Calculated properties

Crystal, Space group, Theory, Volume [Å³/atom], experimental value
orthorhombic AsPt2Sb3Sr2, #38, PET-OMat-S (machine-learned potential), 26.2, -
orthorhombic Pu, #70, DFT (r2SCAN), 17.3, Pu (P21/m): volume 20.03 Å³/atom (diffraction)
In2CrO6, I-42m, DFT (r2SCAN), 12.3, -
orthorhombic ClScSe, #59, r2SCAN+D3(BJ), 24.6, -
RhPt2Pd8, C2/m, PET-MAD-S 1.6 (machine-learned potential), 14.8, -
tetragonal CuLa3, #123, r2SCAN+SOC, 30.6, -
AgAl, P63/m, DFT-PBEsol, 17.6, AgAl (R-3m): volume 17.18 Å³/atom (diffraction)
monoclinic Au8SnZn2, #12, DFT-PBEsol, 17.0, -
RuPS, P21/c, PET-OMAD-S (machine-learned potential), 14.7, -
YSc3O6, Pmn21, MACE-MPA-0 (machine-learned potential), 11.5, -
Cs4ZnCd3As4, I-42m, hybrid DFT (HSE06), 31.6, -
Hf2Zr2GaSi, C2, HISS, 19.5, -
NiAuBi3, P21/m, DFT-PBEsol, 24.0, -
tetragonal LuO4Sb, #125, WC, 12.0, -
cubic InLi2Mg, #225, DFT (r2SCAN), 18.6, -
tetragonal ordered PbSe0.4Te0.6, #139, PET-OMat-S (machine-learned potential), 33.3, -
ZrW2O8, C2/m, PET-OMat-S (machine-learned potential), 18.4, ZrW2O8 (P213): volume 17.44 Å³/atom (diffraction)
tetragonal AlRu2Sc3, #123, DFT-PBEsol, 17.0, -
rhombohedral ordered K2.5Li0.5Sb, #166, DFT-PBEsol, 36.9, -
tetragonal Fe2PdPt, #123, EAM (force field), 13.1, -
rhombohedral C3V4, #166, DFT-PBEsol, 9.5, -
tetragonal ordered AlP0.5As0.5, #123, DFT (r2SCAN), 17.1, -
orthorhombic CoNiV, #44, MACE-MPA-0 (machine-learned potential), 11.4, -
K5RbBr6, Cm, DFT (r2SCAN), 37.1, -
tetragonal Co2Fe3MnSiSn, #115, DFT-PBEsol, 11.7, -
tetragonal In3MgSr, #119, DFT-PBEsol, 27.2, -
tetragonal GeTiV, #139, DFT-PBEsol, 14.6, -
orthorhombic N2ScY, #47, DFT (r2SCAN), 13.1, -
BaTa2Se6, C2/m, DFT-PBEsol, 29.8, -
La2Pt8NiPd, P-6m2, DFT (r2SCAN), 18.2, -
orthorhombic ordered Ba0.5Sr0.5O2, #65, SevenNet-l3i5+D3(BJ) (machine-learned potential), 15.5, -
tetragonal Pd2Ti, #139, r2SCAN+SOC, 15.2, -